rhombohedral CsGeBr3 (R3m): theory against experiment

Highest zone-center phonon (calculated without LO-TO splitting). Calculations give 169.1 cm⁻¹ with DFT (r2SCAN), 174.2 cm⁻¹ with DFT-PBE, 94.91 cm⁻¹ with DFT-PBEsol and 160 cm⁻¹ with r2SCAN+rVV10. Measurements give 160 cm⁻¹ (powder, unpolarised Raman).

Lattice constant a. Calculations give 7.613 Å with DFT (LDA), 7.739 Å with DFT-PBEsol, 8.017 Å with hybrid DFT (HSE06), 7.802 Å with vdW-DF-cx, 7.912 Å with r2SCAN-L, 8.02 Å with PBE0, 7.94 Å with DFT (r2SCAN), 7.857 Å with r2SCAN+D3, 8.029 Å with DFT-PBE, 7.958 Å with revTPSS, 7.806 Å with vdW-DF3-opt2, 8.108 Å with vdW-DF2, 7.952 Å with LAK and 7.842 Å with rev-vdW-DF2. Measurements give 7.899 Å (powder X-ray diffraction).

Lattice constant c. Calculations give 10.09 Å with DFT (r2SCAN), 9.835 Å with optB88-vdW, 9.815 Å with rev-vdW-DF2, 10.28 Å with DFT-PBE, 9.918 Å with revPBE+D3, 10.25 Å with hybrid DFT (HSE06), 10.36 Å with PBE0, 9.738 Å with vdW-DF3-opt2, 9.815 Å with HSEsol, 9.328 Å with DFT (LDA), 10.3 Å with LAK, 9.897 Å with MS2, 10.01 Å with revTPSS and 9.567 Å with DFT-PBEsol. In the lab it is 9.998 Å (powder X-ray diffraction) and 9.976 Å (powder X-ray diffraction).